Calculated properties

LaCuCl4 (I41/a) | HSE06 hybrid DFT | computed smallest direct gap 4.09 eV
Ba2MnO3 (C2221) | r2SCANh | magnetic moment per atom 0.00 μ_B/atom
Cs2Hg2I5Br (C2), no spin | r2SCAN meta-GGA | volume per atom 56.0 A^3/atom
InCrBr3 (C2/c) | a test of r2SCAN+rVV10's magnetic order (no splitting calculated) | average altermagnetic spin splitting (HSE06) 0.000 eV
K2Ga2Te3 (C2/m) | r2SCAN+rVV10 | volume per atom 33.8 A^3/atom
Cs2PdCl4 (P4/mmm) | HSE06 hybrid DFT | computed smallest direct gap 3.36 eV
zinc-blende CdTe (F-43m) | HSEsol | volume per atom 34.1 A^3/atom; vs observed: volume = 34.01 Å³/atom (diffraction)
NiTi3S6 (P-31c) | r2SCAN meta-GGA | magnetic moment per atom 0.03 μ_B/atom
BiFeF6 (R-3) | HSE06 hybrid DFT | band gap narrowing due to parallel spin alignment (HSE06) 0.36 eV | HSE06 band gap in the ferromagnetic state 3.83 eV
Cs2PbSn (Cmm2) | r2SCAN meta-GGA | E_f -0.24 eV per atom
RhVO4 (Cmmm) | GGA-PBE | B0 237 GPa
CdO (Fm-3m) | HSE06 with spin-orbit coupling | computed band gap 0.88 eV; vs observed: optical gap = 2.3 eV (undoped)
Nb2Mo3O14 (Cm) | r2SCAN meta-GGA | E_f -2.34 eV per atom
Mn3F8 (P2) | r2SCAN+U | mass per unit volume 3.67 g cm⁻³ | energy above the convex hull of competing phases 23 meV per atom
LaNiCm2O6 (P-1) | r2SCAN meta-GGA | E_f -2.94 eV per atom
RbCd3PdO5 (P2/m) | r2SCAN meta-GGA | magnetic moment per atom 0.00 μ_B/atom
CuTiF6 (P-1) | r2SCAN+U | maximum local moment m_max 0.80 Bohr magnetons | magnetization 0.00 T | energetic preference for ferromagnetism over the lowest-lying alternative ordering -2 meV per magnetic atom
Hf3Ga2 (P4/mbm) | GGA-PBE | volume per atom 19.4 A^3/atom
MgNiO(OH)F (P3m1) | HSE06 hybrid DFT | volume per atom 9.7 A^3/atom
Mg2FeRh5B2 (P4/mbm) | r2SCAN meta-GGA | E_f -0.56 eV per atom
ScInO3 (R-3) | HSE06 hybrid DFT | computed band gap 4.88 eV
ordered W1.5Mo1.5C2 (P-6m2) | r2SCAN meta-GGA | magnetic moment per atom 0.00 μ_B/atom
NiCrF5 (Immm) | r2SCAN+U | mass per unit volume 3.90 g cm⁻³
BaMg5Sb4 (P-3m1) | HSEsol | computed band gap 0.77 eV
RbK2YV2O8 (P-3m1) | r2SCAN meta-GGA | volume per atom 16.6 A^3/atom
NaSi2O4(OH) (Cc) | r2SCAN meta-GGA | mass per unit volume 2.25 g cm⁻³ | cohesive energy 5.49 eV per atom
Na2ZrCl6 (R-3) | HSE06+D3 | magnetic moment per atom 0.00 μ_B/atom
RbBr3 (Pnma) | r2SCAN+rVV10 | computed smallest direct gap 2.51 eV
Co9H (P-3m1) | r2SCAN meta-GGA | magnetic moment per atom 0.00 μ_B/atom
cotunnite-type PbBr2 (Pnma) | DD-r2SCANH with spin-orbit coupling | computed band gap 3.96 eV; vs observed: band gap = 4.1 eV (8 K, two-photon excitation spectroscopy)
perovskite HgMnO3 | GGA-PBE | computed band gap 0.33 eV
Tl6SnI10 (P-31c) | HSE06 under pressure (with r2SCAN+rVV10's cells and pressures) | volume deformation potential aV of the smallest direct HSE06 gap 3.51 eV